Calculations on tetragonal InGa2ScN4 [P-42m] (under uniaxial strain of +1% in the [100] direction) with MACE-MPA-0 (machine-learned potential) yield an average volume per atom of 13 A^3/atom.
With SevenNet-0 (machine-learned potential), we obtain for HfTiO4 [I41/amd] an average volume per atom of 10 A^3/atom.
With r2SCAN, we obtain for tetragonal Sc2TaVO8 [I-4] an average volume per atom of 11 A^3/atom.
Calculations on rhombohedral Pb2SeTe [R-3m] with PBE yield an average volume per atom of 33 A^3/atom.
With MACE-MPA-0 (machine-learned potential), we obtain for monoclinic ZnCd3S4 [Pm] (P1-ordered, unlike-pair fraction 42%) an average volume per atom of 25 A^3/atom.
With PBE, we obtain for cubic spinel Ge3N4 an average volume per atom of 10 A^3/atom.
As measured, unstrained MnNi3 (Pm-3m) has a volume of 11.60 Å³/atom (diffraction). Calculations on MnNi3 [P4/mmm] (-0.8% uniaxial strain along [001]) with MEAM (force field) yield an average volume per atom of 11 A^3/atom.
Calculations on RbBa4Sb3O [I4/mcm] (-2% biaxial strain in the (001) plane) with PBE yield an average volume per atom of 37 A^3/atom.
Measurements on NaBr (Fm-3m) at ambient pressure find a volume of 26.64 Å³/atom (diffraction). With PBE, we obtain for rock-salt NaBr [Fm-3m] (at 1.5 GPa) an average volume per atom of 26 A^3/atom.
With PBE, we obtain for monoclinic Pb6SSe2Te3 [C2] (under biaxial strain of +1.6% in the (100) plane) an average volume per atom of 33 A^3/atom.
Calculations on cubic ZnN2O6 [Pa-3] (under uniaxial strain of +1.5% in the [111] direction) with PBEsol yield an average volume per atom of 12 A^3/atom.
With r2SCAN, we obtain for Sc2RuFeO6 [R3] an average volume per atom of 11 A^3/atom.
Calculations on rhombohedral Pb2CGe [R3m] with PBEsol yield an average volume per atom of 25 A^3/atom.
With PBE, we obtain for ZrNbMn [Imma] an average volume per atom of 17 A^3/atom.
Calculations on cubic Fe4C [P-43m] with PBE yield an average volume per atom of 11 A^3/atom.
Experiment gives NaF (Fm-3m) at ambient pressure a volume of 12.49 Å³/atom (341 K, diffraction). With rSCAN, we obtain for villiaumite (NaF) (under an applied pressure of 8 GPa) an average volume per atom of 11 A^3/atom.